Simulation summary

Crystal	Space group	System	experiment	Functional	Remark	Result
Cl12Cs4GeTi	R-3m, rhombohedral	-	-	SevenNet-0 (machine-learned potential)	-	C44 2.36 GPa; Poisson's ratio from the Hill-averaged bulk and shear moduli 0.369; isotropic aggregate VP 2.052 km/s; aggregate shear-wave velocity VS 0.935 km/s; Debye temperature (elastic) 97.69 K
antifluorite K2O	Fm-3m	-	-	DFT (LDA)	-	lowest ω_opt(Γ) (< 0 if imaginary) 157.2 cm-1; orientationally averaged electronic relative permittivity εr,∞ 3.222; directionally averaged long-wavelength refractive index 1.795; extraordinary minus ordinary refractive index 0.000
ordered Pt5Ga0.5Al0.5P	Pmmm, orthorhombic	+1.5% axial strain in the [100] direction	-	DFT-PBEsol	-	cell volume per atom 14.9 Å³/atom
NiSi8Ti7	Cm, monoclinic	12 GPa	-	PET-OMat-S (machine-learned potential)	-	cell volume per atom 13.7 Å³/atom
CuMgO2	I41/amd, tetragonal	-	-	SCAN	doubtful: it includes the strain energy of another functional's geometry	formation enthalpy -1.86 eV atom⁻¹
Cu2NiSn	Cmcm	+0.5% biaxial strain in the (001) plane	unstrained Cu2NiSn (Fm-3m): volume 13.26 Å³/atom (diffraction)	DFT-PBE	-	cell volume per atom 14.1 Å³/atom
BiSbO4	Cmmm	+1.6% uniaxial strain along [010]	-	DFT-PBE	-	strain energy Es 2.096 meV per atom; axial stress under uniaxial loading (tensile positive) 3.055 GPa
wurtzite FLi	-	biaxially strained by +2% in the (0001) plane, cell otherwise fixed	unstrained FLi (Fm-3m): band gap 13.6 eV (direct)	GW (G0W0@PBE)	-	theoretical lowest direct bandgap 11.74 eV
Ca3Mn2O7	Cmcm, orthorhombic	biaxial ε∥ = -2.4%, (001) plane	unstrained Ca3Mn2O7 (Cmc21): band gap 1.29 eV (polycrystal, 295 K, diffuse reflectance)	DFT (LDA)	-	theoretical band-gap energy 0.18 eV
ordered ZnS0.2Se0.4Te0.4	Imm2, orthorhombic	-2.4% axial strain in the [100] direction	-	DFT-PBEsol	-	theoretical band-gap energy 0.85 eV
Ba2FeNbO6	P4/mmm, tetragonal	-	-	DFT-PBE	-	cell volume per atom 13.8 Å³/atom
Sc2Ti2O7	C2/m	+0.75% biaxial strain in the (010) plane	-	DFT (r2SCAN)	-	lattice constant a 6.422 Å; b-axis length 8.841 Å; lattice parameter c 5.221 Å; ρ 3.390 g/cm³; mean nearest-neighbor separation 1.879 Å; min. Sc–1NN distance 2.058 Å
ordered ZnSe0.5Te0.5	P3m1, trigonal	biaxially strained by -1.5% in the (11-20) plane, cell otherwise fixed	unstrained ZnSe0.5Te0.5 (alloy, F-43m): band gap 2.12 eV	hybrid DFT (HSE06)	-	theoretical band-gap energy 1.31 eV
In4Sn3Pb	I-42m	-	-	DFT-PBEsol	-	formation enthalpy 0.04 eV atom⁻¹
half-Heusler LiInSn	F-43m	-	a = 6.676 Å (powder, diffraction)	DFT-PBEsol	-	lattice constant a 6.681 Å; ρ 5.357 g/cm³; mean nearest-neighbor separation 2.893 Å
Cl2INa	R-3m, rhombohedral	-	-	SCAN	-	cell volume per atom 30.1 Å³/atom
Co2NiPt	C2/m, monoclinic	-	-	EAM (force field)	-	cell volume per atom 11.7 Å³/atom
MnSbTe3	C2/m	-	-	DFT (LDA)	-	net magnetization 0.00 μB/atom
cubic O3RuSr	Pm-3m, cubic	-	O3RuSr (Pnma): shear modulus 60.1 GPa (sound velocities), Young's modulus 161 GPa (sound velocities), Poisson's ratio 0.343 (polycrystal, 97% dense, ultrasonic pulse-echo)	PET-OMat-S (machine-learned potential)	-	VRH shear modulus G 60.65 GPa; E_Hill 160.4 GPa; C11 237.9 GPa; C12 106.2 GPa; C44 57.43 GPa; Poisson's ratio from the Hill-averaged bulk and shear moduli 0.322
AlBBaF2O3	P-62c, hexagonal	+0.75% axial strain in the [0001] direction	unstrained AlBBaF2O3 (P63/m): volume 12.12 Å³/atom (diffraction)	PET-OMAD-S+D3(BJ) (machine-learned potential)	-	cell volume per atom 11.7 Å³/atom
ordered ReS1.5Se0.5	-	2D slab	-	MS2	-	near-Fermi-level density of states (DOS, window half-width ≈ 0.2 eV) 0.250 states/eV per atom
GeSi5	C2/m, monoclinic	-	-	DFT-PBEsol	-	min. Si–1NN distance 2.346 Å; distance from Si to its farthest first-shell neighbor 2.408 Å
KCaLuH6	P-6m2	-	-	PBE+D4	doubtful: it includes the strain energy of another functional's geometry	formation enthalpy -0.38 eV atom⁻¹
SnWS3Se	P3m1	+2% biaxial strain in the (0001) plane	-	HSE03	doubtful: the gap is so narrow that the bands may be crossed or inverted	theoretical band-gap energy 0.13 eV